Within r2SCAN+D3, tetragonal spinel lithium zinc niobate [P4322] is found to have an atomic volume of 11 A^3/atom. As measured, it has a volume of 11.07 Å³/atom (293 K, diffraction).

2H-tungsten diselenide was studied in HSEsol, where its atomic volume equals 20 A^3/atom. Measurements on it find a volume of 20.26 Å³/atom (diffraction).

cubic vanadium (V) [Im-3m] was studied in optB86b-vdW, where its atomic volume equals 13 A^3/atom. Measurements on it find a volume of 13.85 Å³/atom (300 K, diffraction).

cubic Tm2CdS4 [Fd-3m] was studied in LAK, where its atomic volume equals 25 A^3/atom.